Co3GeIrSi3 (space group R3)
functional: GGA-PBEsol
calculated band gap: 0.00 eV

lithium tantalum oxide Li7TaO6 (space group R3), uniaxial strain ∥ [0001]: +1.2%
functional: r2SCAN50+SOC
calculated band gap: 9.46 eV

strontium chromium carbide SrCr2C2 (space group I4/mmm), +0.5% equibiaxial strain in (001)
functional: HSE
calculated band gap: 0.00 eV

zirconium titanium telluride ZrTi3Te8 (space group R-3m), uniaxial strain ∥ [1-100]: -0.5%
functional: DFT-LDA
calculated band gap: 0.00 eV

intermetallic MgAl (space group Pm-3m)
functional: GW (G0W0 from PBEsol)
calculated band gap: 0.00 eV
measured: MgAl (phase not stated): band gap = 0 eV (metallic, no gap)

VPdAl2 (space group P4/mmm)
functional: HISS
calculated band gap: 0.00 eV

titanium diselenide (space group P63mc), -0.8% equibiaxial strain in (0001)
functional: r2SCAN+D3(BJ)
calculated band gap: 0.00 eV
measured: unstrained TiSe2 (P-3m1): band gap = 0.07 eV

intermetallic Ta2Pb (space group I4/mmm), -1.2% equibiaxial strain in (110)
functional: HSE
calculated band gap: 0.00 eV

Cu2Tl2Se3S (space group C2), at 4 GPa
functional: LAK
calculated band gap: 0.00 eV

intermetallic YPd3Al2 (space group P6/mmm)
functional: HSE
calculated band gap: 0.00 eV

intermetallic V2Al3 (space group C2/m), uniaxial strain ∥ [001]: -2%
functional: GGA-PBEsol
calculated band gap: 0.00 eV

lanthanum yttrium sulfide LaYS2 (space group R-3m)
functional: HSE
calculated band gap: 0.00 eV

B19 PtV, ε = +4.5% along [001], all other strain components zero
functional: HSE
calculated band gap: 0.00 eV

Gd3AlC (space group Pm-3m), -2.4% biaxial strain in the (001) plane
functional: HSEsol
calculated band gap: 0.00 eV

indium gold antimonide InAu2Sb (space group R-3m), uniaxial strain ∥ [1-100]: +1.6%
functional: HSE
calculated band gap: 0.00 eV

intermetallic Hf2MoIn (space group P4/mmm), at a pressure of 6 GPa
functional: HSE
calculated band gap: 0.00 eV

hafnium ruthenium nitride Hf2RuN3 (space group I4/mmm)
functional: PBEsol+DMFT
calculated band gap: 0.00 eV

magnesium cadmium mercury selenide MgCd2Hg2Se5 (space group I-4m2)
functional: SCAN0
calculated band gap: 1.65 eV

sodium rhodium sulfide NaRhS2 (space group R-3m)
functional: GGA-PBEsol
calculated band gap: 0.44 eV

Hf4SiC2As (space group P-6m2), on the lattice of Ti4SiC2As
functional: HSE
calculated band gap: 0.00 eV

Au2Br3Cl (space group Pm)
functional: HSE06+D3(BJ)
calculated band gap: 0.00 eV

lanthanum silver silicide LaAgSi (space group I41md), -2.4% equibiaxial strain in (001)
functional: HSE
calculated band gap: 0.00 eV

Co4Ni2AlIn5 (space group I4/mmm)
functional: HSEsol
calculated band gap: 0.00 eV

zincblende indium antimonide (space group F-43m)
functional: HSE
calculated band gap: 0.34 eV
measured: band gap = 0.17 eV (298 K, direct)